formula	symmetry	case	theory	result	observed
Tl$_2$WO$_6$	Pbcn, no. 60	-	DFT (r2SCAN)	ρ$_{calc}$ 9.69 g/cm³; decomposition energy ΔE$_d$ (compound minus competing phases) 28 meV per atom; cohesive energy 4.68 eV/atom	-
BeGeSi29N40	Pm	(010) surface	DFT (r2SCAN)	specific surface energy 2.36 J/m^2	-
BaCo$_2$Si$_2$(001)	I4/mmm, no. 139	another cut, no spin	DFT (r2SCAN)	specific surface energy 1.11 J/m^2	-
ScTi$_2$TaN$_4$(100)	I4/mmm, no. 139	slab: large	RPBE	E$_{ad}$ of H using RPBE -0.30 eV	-
HgZn3Te4	P3m1	-	hybrid DFT (HSE06)	calculated smallest direct gap 1.30 eV; calculated band-gap energy (incl. SOC) 0.98 eV	-
Zn$_2$W$_3$O$_8$	P6$_3$mc, no. 186	-	DFT (r2SCAN)	ρ$_{calc}$ 9.32 g/cm³; decomposition energy ΔE$_d$ (compound minus competing phases) -8 meV per atom; cohesive energy 5.78 eV/atom	-
NiRhAs	P4/nmm	-	DFT (r2SCAN)	volume per atom 13.1 A^3/atom	volume = 12.93 Å³/atom (diffraction)
Rb$_2$MgO$_2$	Ibam, no. 72	-	r2SCAN+rVV10	bulk modulus K 47 GPa	-
Ag16Cd7TcSi8Te8Se24	Cm	-	DFT (r2SCAN)	bulk modulus K 47 GPa	-
TiMoAl$_2$(101)	I4/mmm, no. 139	-	DFT (r2SCAN)	electron work function 3.88 eV	-
Cs$_2$Sc$_4$O$_7$	C2/m, no. 12	-	r2SCAN+rVV10	formation enthalpy -3.34 eV/atom	-
Nb$_2$Mn$_4$Si$_5$(100)	Ibam, no. 72	-	DFT (r2SCAN)	r2SCAN molecular adsorption energy of NH$_3$ -1.18 eV	-
Ir$_2$GaAl	P4/mmm, no. 123	-	DFT (r2SCAN)	shear modulus 61 GPa; E-modulus 168 GPa	-
GaAlAs$_2$O$_8$	P$\bar{3}$1m, no. 162	-	hybrid DFT (HSE06)	calculated smallest direct gap 3.95 eV; calculated band-gap energy (incl. SOC) 3.95 eV	-
Sr2HfGeO6	I4/m	-	DFT (r2SCAN)	static k value 23.4	-
GdAg12Cd5AlSn5Te12Se12	C2	-	r2SCAN+rVV10	calculated band gap E$_g$ 0.31 eV	-